First-principles data

With DFT-r2SCAN, we obtain for K1 Li1 N2 Sn1 in P-4m2 ((100)-plane biaxial strain: -0.5%) a computed minimum direct energy gap of 1.036 eV.

With WC, we obtain for Cs2Se in Pnma (started as Pnma) a computed minimum direct energy gap of 1.832 eV.

With DFT-HSE06, we obtain for cubic BaTiO3 in Pm-3m a computed minimum direct energy gap of 3.289 eV. When it is measured, the band gap is 3.41 eV (thermal gap from high-temperature equilibrium conductivity (above 600 C), conductivity minimum vs PO2).

Calculations on I1 Tl1 in Fm-3m with optB88-vdW yield a computed minimum direct energy gap of 2.043 eV. When I1 Tl1 (Cmcm) is measured, the band gap is 2.8 eV.

Calculations on cubic SrZrO3 in Pm-3m with DFT (LDA) yield a computed minimum direct energy gap of 3.520 eV.

Calculations on rutile ZnF2 with PBEsol0 yield a computed minimum direct energy gap of 6.698 eV. As measured, it has a band gap of 7.0 eV.

Calculations on ordered Sc0.5In0.5N in P3m1 with DFT (LDA) yield a computed minimum direct energy gap of 1.465 eV.

With PBE0@PBE, we obtain for W2Mo2S3Te5 in Pm (-3.6% biaxial strain in the (001) plane, other dimensions held) a computed minimum direct energy gap of 1.701 eV.

With DFT-HSE06, we obtain for ScGa3B4O12 in R32 a computed minimum direct energy gap of 5.625 eV.

With GLLB-SC, we obtain for an ultrathin sheet of ordered MoS1.5Te0.5 (under an in-plane biaxial strain of +3%) a computed minimum direct energy gap of 1.508 eV.

With revPBE, we obtain for Ba1 Hf2 O6 Pb1 in P4/mmm (at 5 gigapascals) a computed minimum direct energy gap of 3.525 eV.

Calculations on O6 Pb1 Sr2 Zr1 in P4/mmm (in the unit cell of Ba2ZrPbO6) with DFT (LDA) yield a computed minimum direct energy gap of 2.015 eV.

Calculations on WMoO6 in P4mm with rSCAN yield a computed minimum direct energy gap of 0.336 eV.

With HSE06@PBE, we obtain for Al1 As3 Ga1 In1 in Imm2 a computed minimum direct energy gap of 1.209 eV.

With GW (G0W0 from PBE), we obtain for ordered Hf0.5Zr0.5O2 in P-4m2 a computed minimum direct energy gap of 6.015 eV.

With HSE06@PBE, we obtain for Cd1 O6 Zn5 in P3m1 ((0001)-plane biaxial strain: +0.5%) a computed minimum direct energy gap of 1.725 eV.

With PBE0, we obtain for In1 Te1 in P-6m2 (+1.5% (0001) biaxial strain, out-of-plane dimension fixed) a computed minimum direct energy gap of 1.208 eV. In the lab, unstrained In1 Te1 (tetragonal TlSe-type, I4/mcm) shows a band gap of 0.4 eV (77 K, scanning tunnelling spectroscopy).

With DFT-PBE, we obtain for paraelectric LiNbO3 in R-3c a computed minimum direct energy gap of 2.696 eV. Experimentally, LiNbO3 (R3c) has a smallest direct gap of 4.0 eV (single crystal, 298 K, direct transition).

Calculations on ordered Cd0.25Zn0.75Te in P3m1 (+2.4% (0001) biaxial strain, out-of-plane dimension fixed) with PBE0@PBE yield a computed minimum direct energy gap of 2.373 eV.

Calculations on PbZnS2 in P3m1 with HSE06@PBE yield a computed minimum direct energy gap of 2.216 eV.

Calculations on MgSnO2 in P4/nmm with HSE06@PBE yield a computed minimum direct energy gap of 2.384 eV.

With DFT-HSE06, we obtain for an ultrathin sheet of B2 In1 N3 (uniaxial strain of +3% in the sheet plane, transverse to the shortest primitive vector) a computed minimum direct energy gap of 4.279 eV.

With HSE06@PBE, we obtain for ordered Hf0.75Zr0.25O2 in Amm2 (-2% strain applied along the [001] axis) a computed minimum direct energy gap of 6.327 eV.

Calculations on ordered Ge0.4Si0.6 in Cm with GLLB-SC yield a computed minimum direct energy gap of 1.232 eV.

Calculations on sphalerite-type CdTe with PW91 yield a computed minimum direct energy gap of 0.606 eV. Experiment gives it a band gap of 1.5 eV (bulk).

With DFT-r2SCAN, we obtain for ordered BaZr0.5Ti0.5O3 in P4mm a computed minimum direct energy gap of 2.894 eV.

With DFT-PBE, we obtain for an ultrathin sheet of ordered Hf0.5Zr0.5Si0.5Ge0.5Te4 (uniaxially strained by +1% along a shortest lattice vector) a computed minimum direct energy gap of 0.803 eV.

Calculations on Sb2 Se2 Te1 in R-3m with DFT-HSE06 yield a computed minimum direct energy gap of 0.401 eV.

Calculations on Tl3AsSe3 in R3m (at 2 GPa) with GW (G0W0 from PBE) yield a computed minimum direct energy gap of 0.771 eV. In the lab, Tl3AsSe3 (R3m) at ambient pressure shows a band gap of 1.3 eV.

With DFT-HSE06, we obtain for Al1 As6 In5 in P-4m2 (in the unit cell of In5AlP6) a computed minimum direct energy gap of 1.467 eV.

With DFT (LDA), we obtain for ordered Sc0.5Al0.5N in P3m1 (+2.4% strain applied along the [11-20] axis) a computed minimum direct energy gap of 3.179 eV.

Calculations on Nb1 O10 P1 Ta2 in Pmm2 with DFT-r2SCAN yield a computed minimum direct energy gap of 1.250 eV.